Computed values

Formula	Space group	Functional	Average volume per atom [Å³ per atom]	measured
tetragonal CrS	#131	DFT-r2SCAN	20.2	CrS (P63/mmc): volume 14.81 Å³/atom (diffraction)
orthorhombic MgS2	#58	DFT-r2SCAN	19.4	-
triclinic Mn2KO5	#2	DFT-PBE	13.7	-
orthorhombic Pt3Pd2NiFe2	#47	DFT-r2SCAN	14.0	-
tetragonal Os3Zr5C	#123	DFT-r2SCAN	17.3	-
trigonal TcOsLaO6	#149	DFT-r2SCAN	13.7	-
triclinic LaSiP3	#1	DFT-r2SCAN	21.8	-
trigonal CuNaRb2Cl6	#164	r2SCAN+rVV10	26.6	-
hexagonal Nb6Ba3Si4O26	#189	DFT-r2SCAN	14.0	volume 14.19 Å³/atom (diffraction)
hexagonal CsGe2	#194	DFT-r2SCAN	31.4	-
orthorhombic CuMn2Nd2Ge4	#21	DFT-r2SCAN	20.2	-
monoclinic YLi3Br6	#15	r2SCAN+rVV10	25.5	-